Computed values

With rSCAN, we obtain for intermetallic VRuCu2 (P4/mmm, tetragonal) a volume of 12.4 Å³ per atom. Calculations on iodine bromide (P21/c, monoclinic) with HSE06+D3(BJ) (remark: doubtful: it relaxed to a cell whose proportions differ from the given one's by over 8%) yield a volume of 36.3 Å³ per atom. Calculations on intermetallic Ru5Cu (P-6m2, hexagonal) with r²SCAN yield a volume of 13.3 Å³ per atom. As measured, BaSe3 (P-421m) has a volume of 28.15 Å³/atom (diffraction). Calculations on barium triselenide (P-421m, tetragonal) with r²SCAN yield a volume of 29.0 Å³ per atom. Calculations on intermetallic MoPtZn (P4mm, tetragonal) with r²SCAN yield a volume of 14.7 Å³ per atom. With bond-order (force field), we obtain for Cd2Zn3Te5 (I-4m2) a volume of 30.0 Å³ per atom. With WC, we obtain for Cs2Al2As2S (C2/m) (at 6 GPa) a volume of 24.8 Å³ per atom. Experiment gives unstrained CaO (Fm-3m) a volume of 13.91 Å³/atom (diffraction). Calculations on rock-salt CaO (Fm-3m) (-3% biaxial strain in the (111) plane) with MS0 yield a volume of 13.5 Å³ per atom. With r²SCAN, we obtain for yttrium oxytelluride (I4/mmm, tetragonal) ((110) plane strained biaxially by +0.8%) a volume of 19.4 Å³ per atom. Calculations on CaAg2P (calcium silver phosphide) (Cm, monoclinic) with rev-vdW-DF2 yield a volume of 22.1 Å³ per atom. Calculations on InGaTe3 (indium gallium telluride) (Cmc21, orthorhombic) (ε_[100] = +4.5%, uniaxial) with r²SCAN+rVV10 yield a volume of 32.5 Å³ per atom. Calculations on KTlO2 (potassium thallium oxide) (P-3m1, trigonal) with r²SCAN yield a volume of 16.0 Å³ per atom. Calculations on PdIn (Pm-3m) (+2.25% uniaxial strain along [111]) with LDA+SOC yield a volume of 16.7 Å³ per atom. Calculations on ordered Cd0.6Zn0.4Te (R3m, rhombohedral) (ε_[11-20] = +3%, uniaxial) with r²SCAN yield a volume of 32.9 Å³ per atom. Calculations on intermetallic Ti5W4 (P-3m1, trigonal) with r²SCAN yield a volume of 16.2 Å³ per atom. Calculations on HfPt7 (Fm-3m) with r²SCAN yield a volume of 15.7 Å³ per atom. Calculations on RbCs2P (rubidium cesium phosphide) (Fm-3m, cubic) with GGA-PBEsol yield a volume of 37.5 Å³ per atom. Calculations on La2Ga2O2Se3S (Pmc21, orthorhombic) with r²SCAN yield a volume of 20.0 Å³ per atom. With SOGGA, we obtain for intermetallic LaAu2Ga2 (I4/mmm, tetragonal) a volume of 20.0 Å³ per atom. Calculations on Ta2WCN2 (Cm, monoclinic) with r²SCAN yield a volume of 10.7 Å³ per atom. Experimentally, ZrO2 (P42/nmc) has a volume of 11.16 Å³/atom (diffraction). With TM, we obtain for zirconium dioxide (P42/nmc, tetragonal) a volume of 11.3 Å³ per atom. Calculations on ordered Ge0.125Si0.875 (Pmm2, orthorhombic) (ε_[001] = +3%, uniaxial) with GGA-PBEsol yield a volume of 20.6 Å³ per atom. With GGA-PBEsol, we obtain for ordered Sr0.5Ca0.5YAu2Zn2 (C2/m, monoclinic) ((001) plane strained biaxially by -1.2%) a volume of 21.3 Å³ per atom. With r²SCAN+SOC, we obtain for ZrMoN (zirconium molybdenum nitride) (Pmn21, orthorhombic) a volume of 13.8 Å³ per atom. Calculations on intermetallic RuAuZn2 (Fm-3m, cubic) with WC yield a volume of 14.0 Å³ per atom. With optB88-vdW, we obtain for CdSc3N (cadmium scandium nitride) (Pm-3m, cubic) a volume of 17.7 Å³ per atom. With SCAN+rVV10, we obtain for Ca2CdTe3 (calcium cadmium telluride) (P-3m1, trigonal) a volume of 30.8 Å³ per atom. Calculations on intermetallic YPt5 (F-43m, cubic) with HSE yield a volume of 17.3 Å³ per atom. Calculations on intermetallic HfAg2 (P4/nmm, tetragonal) (at 5 GPa) with r²SCAN yield a volume of 18.2 Å³ per atom. With MS2, we obtain for intermetallic Ru3Ir (P-6m2, hexagonal) a volume of 13.6 Å³ per atom. Calculations on LaAlSeS (Pm, monoclinic) with HISS yield a volume of 23.6 Å³ per atom. Calculations on Ga2AsN (Pmc21, orthorhombic) with GGA-PBEsol yield a volume of 16.3 Å³ per atom.